Calculated properties

compound; symmetry; system; functional; remark; result; experiment
Al2NP; P3m1, #156; +2.25% shear deformation between [0001] and [1-100]; r²SCAN; -; lowest zone-center optical phonon frequency (negative if imaginary) 159.5 cm^-1; -
ordered InSe0.75S0.25; Pm-3m, #221; uniaxial strain ε = +3% along [111]; PET-OMat-S (machine-learned potential); without LO-TO splitting; highest optical phonon frequency at Γ 126 cm^-1; -
Mg3CTe; Pm-3m, #221; (001) plane strained biaxially by +2.4%; r²SCAN; -; atomic volume 18.4 Å^3/atom; -
NiAg; R-3m; -; EAM (force field); without LO-TO splitting; highest optical phonon frequency at Γ 225 cm^-1; -
EuTl2; P6_3/mmc, #194; -; PBEsol; -; "calculated density 10.88 g/cm^3; avg. NN distance rNN 3.101 angstrom; lattice constant a 5.038 angstrom; lattice parameter c 7.785 angstrom; mean Eu-site bond distance (CN = 14) 3.566 angstrom"; a = 5.035, c = 7.964 Å (powder, diffraction)
BeZnSTe; Cm, #8; (001) plane strained biaxially by -0.8%; r²SCAN; -; atomic volume 20.6 Å^3/atom; -
ordered In0.5Ga0.25Al0.25P; Cm, #8; -; PBE; -; atomic volume 23.5 Å^3/atom; -
lithium iridate (Li2IrO3); C2/m, #12; -; PBEsol; -; magnetization M 0.17 μB per atom; -
copper(I) chromite (CuCrO2); R-3m, #166; -; r²SCAN; not the ground state; lowest zone-center optical phonon frequency (negative if imaginary) 137.9 cm^-1; -
ordered Hf0.25Ti0.25Zr0.5O2; P-1, #2; -; MACE-MPA-0 (machine-learned potential); -; atomic volume 12.5 Å^3/atom; -
ordered Zr0.25Ti0.75Si; Pm, #6; -; SCAN; doubtful: it includes the strain energy of another functional's geometry; E_f -0.80 eV atom⁻¹; -
zirconium(II) chloride (ZrCl2); -; two-dimensional structure; r²SCAN; -; electron affinity χ 3.96 eV; -